DFT results

Crystal; Space group; Case; Theory; Result; measured
beta-LiPb; -; neutral Li-on-Pb antisite, 32-atom cell, Pb-rich; r²SCAN; E_f 0.62 eV; -
Mg3Au2Zn2; Cmmm; neutral Au-on-Zn antisite, 28-atom cell, from the pure elements; r²SCAN; E_f -0.78 eV; -
Sb4Te3; R-3m; -; r2SCAN+rVV10; "length of lattice vector a 4.301 angstrom; lattice parameter c 84.56 angstrom"; a = 4.275, c = 83.564 Å (293 K, diffraction)
Ag2Zn3Ga2(001) slab; C2/m; 6.5 Å film; r²SCAN; electron work function 4.64 eV; -
In6GaAs6Sb; Cm; -; r2SCAN+D3(BJ); calculated electronic gap between occupied and empty levels 0.000 eV; -
Co3Si; I4/mcm; substitutional Ga on the Si site, 1 in 8; r²SCAN; "density of states N(E) averaged over approximately EF ± 0.4 eV 0.906 states/eV per atom; spin polarization P close to the Fermi level -57.91 %; total spin moment per cell 29.28 μB; largest local spin magnetic moment μ_spin 1.548 μB"; -
InGaAsSb; P-4m2; neutral interstitial Cu, 32-atom cell, from the pure elements; GGA-PBEsol; E_f 1.21 eV; -
Mg3Ge2; P43212; -; PET-MAD-S 1.6 (machine-learned potential); atomic volume 19.5 A^3/atom; -
SrVAlS4; P4/nbm; -; HISS; net magnetic moment μ 0.29 Bohr magnetons per atom; -
CsAuS; Cmcm; -; HSE; "length of lattice vector a 7.099 angstrom; cell parameter along the b axis 8.597 angstrom; lattice parameter c 6.964 angstrom"; -
Al2S2Se; I41md; -; rSCAN; heat of formation -1.20 eV per atom; -
Ga3Al2Sb5(100) slab; C2; 4.8 Å film; HISS; valence band maximum below the vacuum level 4.72 eV; -